Debye temperature: theory against experiment

ThCoC2 (Amm2): lab: 449 K (roughly, from the low-temperature heat capacity, on a polycrystal) | calculated: r²SCAN 441 K
RbCdF3 (Pm-3m): lab: 294.5 K (perovskite (cubic), 298 K, from elastic constants, from room-temperature elastic constants, Hill average) | calculated: RPBE 253.5 K; SevenNet-0 (machine-learned potential) 276.9 K; GGA-PBE 280.6 K
AuCu3-type LaSn3: lab: 205 K (calorimetric, experimental value quoted from Bucher et al.) | calculated: GGA-PBEsol 228.8 K; PBE+D3 212.8 K; r²SCAN 218.6 K; PET-OMAD-S (machine-learned potential) 164.4 K; MACE-MPA-0 (machine-learned potential) 192.3 K; GGA-PBE 210.3 K; PET-MAD-S 1.6 (machine-learned potential) 182.8 K; LDA 234.7 K
pyrite FeS2 (Pa-3): lab: 645 K (pyrite, calorimetric); 630 K (representative value); 620 K (calorimetric, high-temperature value from specific heat); 637 K | calculated: r²SCAN 738 K; OFR2 733 K; GGA-PBE 717 K; GGA-PBEsol 756.1 K; HSEsol 761 K; PBE0 727 K; PET-MAD-S 1.6 (machine-learned potential) 688.4 K; LDA 773 K
CrNb3S6 (P6322): lab: 419 K (single crystal, calorimetric, low-temperature heat capacity) | calculated: r²SCAN 482 K
hcp Hf (P63/mmc): lab: 254 K; 256 K (hcp); 252 K (hex) | calculated: GGA-PBEsol 241.2 K; HSE 274 K; r²SCAN 254 K; PBE0 286 K; MACE-MPA-0 (machine-learned potential) 230.9 K; PBE+D3 246 K; revPBE+D3 250 K; LDA 234 K
C15 Au2Bi: lab: 153 K (cubic Laves phase, single crystal, calorimetric, low-temperature heat capacity) | calculated: PET-OMAD-S (machine-learned potential) 153.7 K; GGA-PBEsol 163.8 K; r²SCAN 143.3 K; PET-MAD-S 1.6 (machine-learned potential) 131.9 K
LaRu4Sb12 (Im-3): lab: 275 K (single crystal, calorimetric, relaxation calorimetry) | calculated: r²SCAN 302 K
Gd2Zr2O7 (Fd-3m): lab: 513.3 K (from elastic constants, ultrasonic pulse-echo) | calculated: r²SCAN 520 K
chalcopyrite ZnGeP2 (I-42d): lab: 428 K (low-temperature limit, T to 0 K); 420 K (chalcopyrite) | calculated: r²SCAN 443.4 K; GGA-PBE 418.8 K; LDA 441.6 K; GGA-PBEsol 426.7 K; MACE-MPA-0 (machine-learned potential) 351.1 K; revPBE+D3(BJ) 432.8 K; PET-OMat-S (machine-learned potential) 424.1 K; PET-OMAD-S (machine-learned potential) 409 K
CaAgAs (P-62m): lab: 278 K (single crystal, calorimetric, low-temperature Cp/T fit with T^3 and T^5 terms) | calculated: SevenNet-0 (machine-learned potential) 230.9 K; GGA-PBEsol 320.6 K; SevenNet-l3i5 (machine-learned potential) 261.6 K; r²SCAN 315.5 K
C15 LaPt2: lab: 236 K | calculated: PET-MAD-S 1.6 (machine-learned potential) 202.3 K; GGA-PBEsol 271.4 K; PET-OMAD-S (machine-learned potential) 239.8 K; r²SCAN 256 K; GGA-PBE 263.1 K
LaNiPO (P4/nmm): lab: 300 K (polycrystal, calorimetric, T^3 term of heat capacity below 10 K) | calculated: r²SCAN 371 K
wurtzite CdSe (P63mc): lab: 181 K; 180 K | calculated: HSE 187 K; MS2 177.1 K; r²SCAN 179.8 K; MACE-MPA-0 (machine-learned potential) 169.6 K; PBE+D3(BJ) 170.3 K; revPBE+D3(BJ) 148.7 K; GGA-PBE 179.3 K; GGA-PBEsol 178.8 K
α-cristobalite SiO2 (P43212): lab: 475 K (cristobalite, low-temperature limit) | calculated: GGA-PBEsol 546.2 K; PET-OMAD-S (machine-learned potential) 528.2 K
cubic Laves phase SrRh2: lab: 237 K (calorimetric, T³ term of the low-temperature heat capacity); 250 K (cubic Laves phase C15 (MgCu2 type), ceramic, calorimetric, specific heat) | calculated: GGA-PBEsol 285.6 K; PET-OMAD-S (machine-learned potential) 282.4 K; r²SCAN 275 K